Compound; Space group; Case; measured; Method; Result
NaCsSeO4; No. 164; -; -; AM05; me* 0.57 m₀
GaAlNAs; Pmm2; -; -; DFT (PBE); "density of states N(E) averaged over approximately EF ± 0.2 eV 0.150 states/eV per atom; average band velocity magnitude at EF 4.506 10⁵ m/s"
wurtzite ZnO; No. 186; -; bulk modulus = 142.6 GPa (wurtzite, x-ray diffraction under pressure); MACE-MPA-0+D3(BJ) (machine-learned potential); bulk modulus 141 GPa
Ti2Ta2NbVC6; Amm2; -4.5% uniaxial strain along [001], other dimensions held; -; DFT (r2SCAN); "density of states N(E) averaged over approximately EF ± 0.4 eV 0.361 states/eV per atom; E_strained − E_unstrained 48.65 meV/atom; uniaxial tensile stress (negative in compression) -35.73 GPa"
Zn2PBr; -; sheet, +1.5% uniaxial strain along a shortest lattice vector; -; PBEsol+D3; "E_strained − E_unstrained 1.304 meV/atom; 2D uniaxial stress σ (positive in tension) 0.818 N/m"
TiSiO4; No. 65; -; -; GW (G0W0@PBE); computed lowest direct band-gap energy E_dir 2.850 eV
W3Mo2Si10 (tungsten molybdenum silicide); No. 12; uniaxial strain ∥ [001]: +1%; -; DFT (PBEsol); computed bandgap 0.00 eV
Cu2ZnSnS4 (copper zinc tin sulfide); No. 121; uniaxial strain ∥ [001]: -1.6%; unstrained Cu2ZnSnS4 (I-4): volume = 20.02 Å³/atom (293 K, diffraction); MACE-MPA-0+D3(BJ) (machine-learned potential); volume 19.5 Å3/atom